Computed values

Calculations on hexagonal GaAuTe₂ [P6̄m2] with PBE+D3(BJ) yield a volume of 31 Å3/atom.
Calculations on HfGe2SiO8 [Cmm2] with DFT (LDA) yield a volume of 10 Å3/atom.
Calculations on L12 FePd₃ with revPBE yield a volume of 15 Å3/atom.
With DFT (LDA), we obtain for zinc blende aluminum phosphide a volume of 20 Å3/atom.
Calculations on clausthalite (lead selenide) (at 4 GPa) with GFN1-xTB (tight binding) yield a volume of 25 Å3/atom. When PbSe (Fm-3m) at ambient pressure is measured, the volume is 28.71 Å³/atom (diffraction).
With MACE-MPA-0+D3(BJ) (machine-learned potential), we obtain for rhombohedral K₂ClBr [R3̄m] a volume of 33 Å3/atom.
With PET-OMat-S (machine-learned potential), we obtain for rhombohedral Co₉MoTa₂ [R3̄m] (+1.6% axial strain in the [0001] direction) a volume of 12 Å3/atom.
With SCAN, we obtain for tetragonal Pb₂SSe [P4/mmm] (-1.2% (001) biaxial strain) a volume of 27 Å3/atom.